DFT results

According to DFT-PBE, orthorhombic FeCo₇ [Cmm2, No. 35] has a net magnetic moment of 1.70 μB per atom. When unstrained CaIrO3 (Cmcm) is measured, the saturation moment per atom is 0.008 μB (polycrystal, 5 K, SQUID magnetometry). According to RPBE, post-perovskite CaIrO₃ (biaxial ε∥ = -0.5%, (001) plane) has a net magnetic moment of 0.10 μB per atom. According to DFT (LDA), trigonal HgMn₃Te₄ [P3̄m1, No. 164] (moments aligned ferromagnetically) has a net magnetic moment of 1.34 μB per atom. At the DFT (LDA) level, CsVBr3 [P63/mmc] (+4.5% biaxial strain in the (10-10) plane) (remark: not the ground state) shows a net magnetic moment of 0.60 μB per atom. At the PBE+U level, CaMn2Si2O8 [P1] shows a net magnetic moment of 0.61 μB per atom. According to DFT-r2SCAN, orthorhombic NaMnPbO₄ [Cmcm, No. 63] has a net magnetic moment of 0.28 μB per atom. According to DFT-PBEsol, Mo4AlSe8 [R3m] has a net magnetic moment of 0.07 μB per atom. As measured, unstrained FeCl2 (R-3m) has a saturation moment per atom of 1.467 μB (single crystal, in a saturating field, 4.2 K, saturation magnetisation above the metamagnetic transition). According to rVV10, FeCl2 [C2/m] (on the lattice of MnCl2) has a net magnetic moment of 0.00 μB per atom.